DFT results

At the PBE+U level, LaCo4Ni3O12 [Im-3] shows a lattice constant a of 7.327 Å. At the DFT (PBE) level, rutile MgF2 [P42/mnm] (+1.6% uniaxial strain along [110]) shows a lattice constant a of 4.722 Å, a c lattice constant of 3.070 Å, a ρ of 3.023 g cm⁻³, an average distance from each atom to its closest neighbor of 2.016 Å, a minimum first-shell distance around Mg of 2.011 Å and a first-shell Mg bond distance (max.) of 2.043 Å. Experiment gives unstrained MgF2 (sellaite, P42/mnm) a density of 3.15 g/cm³ (specific gravity). Experiment gives unstrained MgF2 (tetragonal, P42/mnm) a = 4.623, c = 3.052 Å (298 K). According to DFT (PBEsol), half-Heusler ZrPtSn has a lattice constant a of 6.336 Å, a ρ of 10.57 g cm⁻³ and an average distance from each atom to its closest neighbor of 2.744 Å. At the PBE+D3(BJ) level, BiSb3SeTe5 [R3m] (-1.5% [1-100] uniaxial strain) shows a lattice constant a of 4.218 Å, a c lattice constant of 59.56 Å, a ρ of 6.945 g cm⁻³, an average distance from each atom to its closest neighbor of 2.998 Å, a minimum first-shell distance around Sb of 2.828 Å and a first-shell Sb bond distance (max.) of 3.165 Å. According to rev-vdW-DF2, SnGeSb4Te8 [R-3m] has a lattice constant a of 4.326 Å, a c lattice constant of 82.60 Å, a ρ of 6.324 g cm⁻³, an average distance from each atom to its closest neighbor of 3.047 Å, a minimum first-shell distance around Ge of 3.008 Å and a first-shell Ge bond distance (max.) of 3.008 Å. At the DFT (PBEsol) level, Au2CuInSn4 [Pmn2_1] (1.5 GPa) shows a lattice constant a of 4.410 Å, a lattice parameter b of 10.69 Å, a c lattice constant of 7.635 Å, a ρ of 9.664 g cm⁻³, an average distance from each atom to its closest neighbor of 2.714 Å and a minimum first-shell distance around Sn of 2.746 Å. According to DFT (PBEsol), Ga5AlN6 [P3m1] has a lattice constant a of 3.171 Å, a c lattice constant of 15.47 Å, a ρ of 5.667 g cm⁻³, an average distance from each atom to its closest neighbor of 1.931 Å, a minimum first-shell distance around Al of 1.895 Å and a first-shell Al bond distance (max.) of 1.918 Å. According to r2SCAN meta-GGA, ScAgSn [P-62m] has a lattice constant a of 7.152 Å, a c lattice constant of 4.328 Å, a ρ of 7.055 g cm⁻³ and an average distance from each atom to its closest neighbor of 2.845 Å. In experiments on it, a = 7.082, c = 4.339 Å (X-ray diffraction).